| formula | space group | case | theory | remark | result | measured |
|---|---|---|---|---|---|---|
| Sr5Au4Te3 | P-3m1 | - | r2SCAN+rVV10 | - | formation energy -1.37 eV/atom | - |
| triclinic Li<sub>4</sub>Tl<sub>2</sub>BeCl<sub>12</sub> | P1 | - | r2SCAN+rVV10 | - | density 3.51 g/cm³; energy above competing phases 37 meV/atom; cohesive energy 3.15 eV/atom | - |
| tetragonal Ba<sub>2</sub>SrSc<sub>2</sub>O<sub>6</sub> | I4/mmm | - | r2SCAN | - | volume 16.0 Å³/atom | - |
| tetragonal SmMo<sub>2</sub>Si<sub>2</sub>C | P4/mmm | - | r2SCAN | - | density 7.17 g/cm³; energy above competing phases 22 meV/atom; states at Fermi level 0.46 per eV per atom | - |
| triclinic KNbMoO<sub>6</sub> | P1 | - | r2SCAN with independent particles and HSE06's gap | - | electronic permittivity by independent particles 4.92; Abbe number 17.2; spread of the onset of absorption between polarisations 0.34 eV; absorption coefficient at 589 nm 0.00 per μm | - |
| monoclinic K<sub>2</sub>TeOF<sub>4</sub> | C2/c | - | r2SCAN | - | net magnetic moment 0.00 μB/atom | - |
| CoAl2 | Fm-3m | - | PBEsol | - | density 4.26 g/cm³; states at Fermi level 0.65 per eV per atom | - |
| ReSi2N4 | R3m | - | r2SCAN | the magnetic order is undecided | largest atomic moment 0.47 μB; magnetisation 0.00 T; size of the spin polarisation at Fermi level 0.0 %; lead of parallel spins over the best other order -3 meV per magnetic atom | - |
| cubic RbTaO<sub>3</sub> | Pm-3m | - | r2SCAN | - | volume 13.2 Å³/atom | RbTaO3 (C2/m): volume 16.53 Å³/atom (diffraction) |
| CaSc2S4 | C2/m | temperature: 300 | r2SCAN | - | lattice thermal conductivity in its best direction at 300 K by the Boltzmann equation in r2SCAN 6.86 W/(m K); mean lattice thermal conductivity with one isotope of each element at 300 K by the Boltzmann equation in r2SCAN 4.54 W/(m K); share of the heat-carrying phonons' scattering that is by four-phonon collisions at 300 K by the Boltzmann equation in r2SCAN 5 %; free path beyond which half of the heat is carried at 300 K by the Boltzmann equation in r2SCAN 22.7 nm | - |
| orthorhombic NaCaTaS<sub>4</sub> | Pnma | - | r2SCAN+rVV10 | - | formation energy -1.56 eV/atom | - |
| orthorhombic Hg<sub>2</sub>PdF<sub>4</sub> | Immm | - | r2SCAN with independent particles and HSE06's gap | - | spread of the onset of absorption between polarisations 0.26 eV | - |
| rhombohedral AuSiAs | R3m | - | r2SCAN+D4 | - | density 7.43 g/cm³ | - |
| tetragonal CuCrO<sub>2</sub> | I4<sub>1</sub>/amd | - | r2SCAN+U | - | density-of-states mass of the electrons 2.15 mₑ; electrons' least distance to the next band, among the states near their edge 0.16 eV; electron mass in the lightest direction 1.11 mₑ; electron mass in the heaviest direction 2.17 mₑ; electrons' distance to the next band at their edge 0.41 eV; density-of-states mass of the holes 10.67 mₑ | - |
| tetragonal TiNi<sub>2</sub>Ga<sub>2</sub> | I4/mmm | - | PBE | - | density 7.27 g/cm³; energy above competing phases 174 meV/atom; cohesive energy 4.33 eV/atom; states at Fermi level 0.46 per eV per atom | - |
| Li2HfTeO6 | R3 | - | r2SCAN | - | net magnetic moment 0.00 μB/atom | - |
| orthorhombic LiCaPd | Pnma | - | PBEsol | - | density 4.19 g/cm³; states at Fermi level 0.39 per eV per atom | - |
| alpha-Ga<sub>2</sub>O<sub>3</sub> | - | - | r2SCAN with independent particles and HSE06's gap | - | electronic permittivity by independent particles 3.68; Abbe number 48.8; spread of the onset of absorption between polarisations 0.05 eV; absorption coefficient at 589 nm 0.00 per μm | electronic permittivity 3.69 (α, corundum) |
| AgO | P21/c | - | HSE06 | - | volume 14.0 Å³/atom | volume 13.33 Å³/atom (diffraction) |
| hexagonal YIr<sub>5</sub> | P6/mmm | - | r2SCAN | - | volume 17.2 Å³/atom | - |
| tetragonal Li<sub>2</sub>TeO<sub>4</sub> | P4<sub>1</sub>22 | - | r2SCAN | - | net magnetic moment 0.00 μB/atom | - |
| ZrCrB4 | Cmmm | - | PBE | - | largest atomic moment 0.74 μB; magnetisation 0.00 T; size of the spin polarisation at Fermi level 0.0 %; lead of parallel spins over the best other order -30 meV per magnetic atom | - |
| Pt2Ge3 | Pnma | - | r2SCAN | - | calculated band gap 0.00 eV | - |
| monoclinic SeO<sub>2</sub> | P2<sub>1</sub> | - | r2SCAN+rVV10 | - | volume 14.8 Å³/atom | SeO2 (P42/mbc): volume 14.65 Å³/atom (173 K, diffraction) |
| NaNO3 | Ama2 | - | HSE06 | - | calculated least direct gap 5.29 eV | - |
| rhombohedral NaLi<sub>2</sub>(N<sub>3</sub>)<sub>3</sub> | R-3c | - | r2SCAN | - | net magnetic moment 0.00 μB/atom | - |
| monoclinic ScOI | P2<sub>1</sub>/c | - | PBEsol, on the structure from r2SCAN+D4 | - | electronic permittivity in PBEsol 5.03 | - |
| YPd2Cu3 | P6/mmm | - | PBE | - | net magnetic moment 0.00 μB/atom | - |
| monoclinic WOBr<sub>3</sub> | C2/m | - | r2SCAN+rVV10 | - | formation energy -1.08 eV/atom | WOBr3 (phase not stated): formation enthalpy -527 kJ/mol (single crystal) |
| rhombohedral LiYRh<sub>3</sub>Ir | R3m | - | r2SCAN | - | volume 16.6 Å³/atom | - |
| chalcopyrite CdSiP<sub>2</sub> | - | - | r2SCAN+rVV10 | - | hole mass in the heaviest direction 0.55 mₑ; holes' distance to the next band at their edge 0.28 eV; electrons' least distance to the next band, among the states near their edge 0.67 eV; holes' least distance to the next band, among the states near their edge 0.21 eV; distance from the electrons' edge to the other spin's 0.00 eV; distance from the holes' edge to the other spin's 0.00 eV | hole mass 0.7 m_e (chalcopyrite) |
| tetragonal KAg<sub>2</sub>SbS<sub>4</sub> | I-42m | - | r2SCAN+rVV10 | - | hole mass in the heaviest direction 0.99 mₑ; holes' distance to the next band at their edge 1.32 eV; electrons' least distance to the next band, among the states near their edge 2.02 eV; holes' least distance to the next band, among the states near their edge 1.16 eV; distance from the electrons' edge to the other spin's 0.00 eV; distance from the holes' edge to the other spin's 0.00 eV | - |